{"compound": "Cl6MgTi", "space_group": "R-3, rhombohedral", "method": "PBEsol+DMFT", "highest long-lived on-site d-electron moment in the paramagnetic (PM) phase [μ_B]": 0.000, "maximum equal-time d-shell moment [μ_B]": 1.282}
{"compound": "C8Si4TaZr3", "space_group": "P1, triclinic", "method": "SevenNet-l3i5 (machine-learned potential)", "cell volume per atom [Å3/atom]": 12.9}
{"compound": "C3Ge3Si5Sn", "space_group": "P3m1, trigonal", "method": "PET-MAD-S 1.6 (machine-learned potential)", "cell volume per atom [Å3/atom]": 15.4}
{"compound": "La2TiZnAs2O2", "space_group": "P-4m2", "method": "LAK", "DOS near EF (about ±0.2 eV) [states/eV per atom]": 0.456}
{"compound": "strontium metaniobate", "space_group": "Pbcn, orthorhombic", "system": "cell parameters taken from CaNb2O6", "experimental value": "unstrained SrNb2O6 (P21/c): band gap 4.18 eV (powder, UV-vis diffuse reflectance absorption edge)", "method": "r²SCAN", "computed direct band gap [eV]": 4.167}
{"compound": "Co2GeSiSr", "space_group": "I4mm, tetragonal", "method": "PBEsol", "C33 [GPa]": 91.09, "C44 [GPa]": 81.04, "Poisson's ratio (Hill)": 0.205, "longitudinal acoustic velocity (polycrystalline average) [km s⁻¹]": 5.292, "polycrystalline transverse sound velocity [km s⁻¹]": 3.223, "θD from elastic constants [K]": 417.4}
{"compound": "BeMg5SSe5", "space_group": "R3, rhombohedral", "method": "vdW-DF3-opt2", "remark": "doubtful: it includes the strain energy of another functional's geometry", "E_f [eV/atom]": -1.24}
{"compound": "CoFe3Mn", "space_group": "I4mm, tetragonal", "method": "PBEsol", "computed bandgap [eV]": 0.00}
{"compound": "CaLaMg", "space_group": "I4mm, tetragonal", "method": "rMS-RPBEl", "cell volume per atom [Å3/atom]": 35.3}
{"compound": "Co2In3", "space_group": "P-3m1, trigonal", "method": "rMS-RPBEl", "remark": "doubtful", "E_f [eV/atom]": 0.07}
{"compound": "HgPbMn2Te4", "space_group": "C2/m", "system": "on the lattice of HgPbZn2Te4", "method": "PBEsol", "DOS near EF (about ±0.2 eV) [states/eV per atom]": 0.393, "spin polarization P close to the Fermi level [%]": 49.21, "largest on-site spin moment [μ_B]": 3.763}
{"compound": "Co3Cu6Ni2Rh", "space_group": "I4/mmm, tetragonal", "method": "r²SCAN", "E_f [eV/atom]": 0.11}
{"compound": "SiV2", "space_group": "I4/mmm, tetragonal", "method": "PBEsol", "remark": "without LO-TO splitting", "highest-frequency Γ mode without LO–TO splitting [cm^-1]": 380}
{"compound": "mercuric sulfide", "space_group": "I-4m2, tetragonal", "method": "HSE03", "remark": "doubtful: the gap is so narrow that the bands may be inverted", "orientationally averaged effective hole mass (harmonic average) [m0]": 0.066}
{"compound": "Sr3BiO6", "space_group": "R-3", "method": "BLYP", "DOS near EF (about ±0.2 eV) [states/eV per atom]": 1.332}
{"compound": "CdK2SiTe4", "space_group": "Fmm2, orthorhombic", "system": "+2.25% (010) biaxial strain", "method": "HSE06", "computed direct band gap [eV]": 1.557, "orientationally averaged effective hole mass (harmonic average) [m0]": 0.614, "strain energy [meV atom⁻¹]": 4.298, "average in-plane stress (σxx + σyy)/2 (tensile > 0) [GPa]": 0.879}